DFT results

## descloizite (lead zinc vanadate hydroxide)
r²SCAN+U results
magnetic moment: 0.00 Bohr magnetons per atom

## TiNbAlC (101̄0) surface (space group P6₃mc, no. 186)
r²SCAN results
specific surface energy: 2.14 J/m^2

## KCu₂TaSe₄ (space group Ama2, no. 40)
r²SCAN results
ρ: 5.24 g/cm^3
energy above the lowest-energy combination of other phases: -1 meV atom⁻¹
atomization energy per atom: 4.20 eV/atom

## Cu₁₃Al₃ (space group Amm2, no. 38)
r²SCAN results
theoretical band gap Eg: 0.00 eV

## Y₂W₂C₃ (101̄) surface (space group C2/m, no. 12)
r²SCAN results
work function: 3.37 eV

## CsAg(NO₃)₂ (space group C2/m, no. 12)
r²SCAN+rVV10 results
magnetic moment: 0.00 Bohr magnetons per atom

## Cu₃Ga₃SiSe₈ (space group P4̄, no. 81)
Boltzmann equation in r²SCAN results
κL anisotropy (max/min) at 300 K from the r²SCAN phonon BTE: 1.13
lattice thermal conductivity along the least conductive direction at 300 K (BTE, r2SCAN): 5.75 W m-1 K-1
mean fractional phonon linewidth ⟨Γ/ω⟩ at T = 300 K from r²SCAN: 1.5 %
lattice thermal conductivity (κxx + κyy + κzz)/3 at 300 K (r2SCAN, BTE): 6.00 W m-1 K-1

## Hg₅Ga₂S₈ (space group I4̄m2, no. 119)
HSE06, with r²SCAN's spin-orbit correction results
theoretical absorber energy bandgap (Eg) in the photodiode: 1.48 eV

## orthorhombic barium iodide (space group Pnma, no. 62)
HSE06 results
theoretical band gap Eg: 4.16 eV

## 2H-CuScO2 (space group P63/mmc), gap: HSE06, wavelength: 589, thickness: 500
r²SCAN results
theoretical Kane energy at the minimum direct band gap: 1.68 eV

## BaY₂Si₃O₁₀ (space group P2₁/m, no. 11)
a photodiode's simulation (drift-diffusion, with HSE06's gap and AMSET on r²SCAN's bands) results
bandwidth-efficiency product (BEP): 0.00 GHz
quantum efficiency under 193 nm illumination: 0.00 %

## LiAlGeTe₄ (space group I4̄, no. 82)
r²SCAN with the gap of HSE06, with independent particles results
193 nm k value of the film: 1.91
193 nm refractive index (RI) of the film: 1.83

## Y₄Co₃Cu (space group Pmm2, no. 25)
GGA-PBEsol results
theoretical band gap Eg: 0.00 eV

## Zr₂MnFe₃ (space group R3̄m, no. 166)
r²SCAN results
average volume per atom: 15.1 Å^3/atom

## ZnGa₂GeN₄ (space group I4̄2m, no. 121)
HSE06 results
theoretical minimum direct band gap: 3.00 eV
theoretical band gap in the presence of spin-orbit coupling: 3.00 eV
ρ: 6.10 g/cm^3
energy above the lowest-energy combination of other phases: 9 meV atom⁻¹
observed: ZnGa2GeN4 (alloy, P63mc): band gap = 3.02 eV

## antiperovskite lithium oxybromide
DD-RSH-CAM with spin-orbit coupling results
theoretical DD-RSH-CAM minimum direct gap minus fundamental gap: 0.00 eV